r²SCAN predicts that ordered CaHf₀.₅Zr₀.₅Sb₂ in P2/m, monoclinic has a lattice parameter along the a axis of 7.311 angstrom, a lattice parameter b of 4.216 angstrom, a lattice constant c of 7.698 angstrom, a density ρ of 6.174 g/cm³, a nearest-neighbor distance averaged over all atoms of 2.990 angstrom and a β angle of the conventional unit cell of 108.4 °.
HSE gives Ba2CuAgCd2S5 in Cm (+2.25% biaxial strain in the (001) plane) a lattice parameter along the a axis of 14.88 angstrom, a lattice parameter b of 4.276 angstrom, a lattice constant c of 9.480 angstrom, a density ρ of 5.104 g/cm³, a nearest-neighbor distance averaged over all atoms of 2.608 angstrom and a shortest Cu nearest-neighbour distance of 2.317 angstrom.
HSE gives ordered Ga₀.₈Al₀.₂P₀.₈Sb₀.₂ in Imm2, orthorhombic (under biaxial strain of -2% in the (001) plane) a lattice parameter along the a axis of 3.876 angstrom, a lattice parameter b of 19.43 angstrom, a lattice constant c of 5.690 angstrom, a density ρ of 4.274 g/cm³, a nearest-neighbor distance averaged over all atoms of 2.376 angstrom and a shortest P nearest-neighbour distance of 2.348 angstrom.
HSE predicts that Ba₃Sc₂Cu₂O₅S₂ in I4/mmm, tetragonal has a lattice parameter along the a axis of 4.135 angstrom, a lattice constant c of 27.28 angstrom, a density ρ of 5.505 g/cm³ and a nearest-neighbor distance averaged over all atoms of 2.312 angstrom. In experiments on it, a = 4.145, c = 27.124 Å (synchrotron powder XRD).
r²SCAN gives ordered Sn₀.₅Si₀.₅O₂ in Cmmm, orthorhombic a lattice parameter along the a axis of 6.250 angstrom, a lattice parameter b of 6.422 angstrom, a lattice constant c of 2.945 angstrom, a density ρ of 5.923 g/cm³ and a nearest-neighbor distance averaged over all atoms of 1.833 angstrom.
r²SCAN gives ordered Ga₀.₂₅Al₀.₇₅N in P4̄m2, tetragonal a lattice parameter along the a axis of 3.115 angstrom, a lattice constant c of 8.787 angstrom, a density ρ of 4.025 g/cm³, a nearest-neighbor distance averaged over all atoms of 1.898 angstrom, a shortest Ga nearest-neighbour distance of 1.946 angstrom and a distance from Ga to its farthest first-shell neighbor of 1.946 angstrom.
r²SCAN predicts that TiIrGe in P63/mmc has a lattice parameter along the a axis of 4.334 angstrom, a lattice constant c of 5.472 angstrom, a density ρ of 11.67 g/cm³ and a nearest-neighbor distance averaged over all atoms of 2.580 angstrom.
r²SCAN gives VNbMoP3 in R3 (-0.8% biaxial strain in the (0001) plane) a lattice parameter along the a axis of 5.573 angstrom, a lattice constant c of 9.681 angstrom, a density ρ of 6.364 g/cm³, a nearest-neighbor distance averaged over all atoms of 2.441 angstrom, a shortest Nb nearest-neighbour distance of 2.467 angstrom and a distance from Nb to its farthest first-shell neighbor of 2.488 angstrom.
r²SCAN predicts that KRhF₆ in R3̄, rhombohedral has a lattice parameter along the a axis of 7.410 angstrom, a lattice constant c of 7.229 angstrom, a density ρ of 3.709 g/cm³, a nearest-neighbor distance averaged over all atoms of 1.989 angstrom, a shortest Rh nearest-neighbour distance of 1.868 angstrom and a distance from Rh to its farthest first-shell neighbor of 1.868 angstrom. In experiments on KRhF6 (R-3), a = 7.406, c = 7.271 Å (single crystal, 158 K, single-crystal XRD).
r²SCAN predicts that Al4C2SSe in I-4 has a lattice parameter along the a axis of 5.094 angstrom, a lattice constant c of 9.738 angstrom, a density ρ of 3.194 g/cm³ and a nearest-neighbor distance averaged over all atoms of 2.079 angstrom.
r²SCAN predicts that Ba₂N₂Br in C2/c, monoclinic (-1.6% uniaxial deformation along [100]) has a lattice parameter along the a axis of 15.83 angstrom, a lattice parameter b of 4.412 angstrom, a lattice constant c of 7.257 angstrom, a density ρ of 5.101 g/cm³, a nearest-neighbor distance averaged over all atoms of 2.210 angstrom and a shortest Br nearest-neighbour distance of 3.389 angstrom.
GGA-PBEsol predicts that half-Heusler LiAlGe has a lattice parameter along the a axis of 5.956 angstrom, a density ρ of 3.349 g/cm³ and a nearest-neighbor distance averaged over all atoms of 2.579 angstrom. Experimentally, it has a = 5.98 Å (cubic, X-ray diffraction).
r²SCAN predicts that tetragonal Rh₂CoSb has a lattice parameter along the a axis of 4.026 angstrom, a lattice constant c of 7.186 angstrom, a density ρ of 11.02 g/cm³ and a nearest-neighbor distance averaged over all atoms of 2.698 angstrom. Experiment gives Rh2CoSb (I4/mmm) a = 5.71 Å (tetragonally distorted Heusler, axis of the distorted Heusler cell).
r²SCAN predicts that B₂PSb in R3m, rhombohedral (under biaxial strain of +4.5% in the (112̄0) plane) has a lattice parameter along the a axis of 3.578 angstrom, a lattice constant c of 17.85 angstrom, a density ρ of 4.517 g/cm³, a nearest-neighbor distance averaged over all atoms of 2.076 angstrom, a shortest P nearest-neighbour distance of 1.991 angstrom and a distance from P to its farthest first-shell neighbor of 2.209 angstrom.
r²SCAN predicts that ZnHgTe2 in P3m1 has a lattice parameter along the a axis of 4.467 angstrom, a lattice constant c of 14.80 angstrom, a density ρ of 6.767 g/cm³, a nearest-neighbor distance averaged over all atoms of 2.719 angstrom, a shortest Hg nearest-neighbour distance of 2.806 angstrom and a distance from Hg to its farthest first-shell neighbor of 2.821 angstrom.
r²SCAN gives TiNb in I4/mmm, tetragonal a lattice parameter along the a axis of 4.652 angstrom, a lattice constant c of 12.97 angstrom, a density ρ of 6.660 g/cm³ and a nearest-neighbor distance averaged over all atoms of 2.816 angstrom.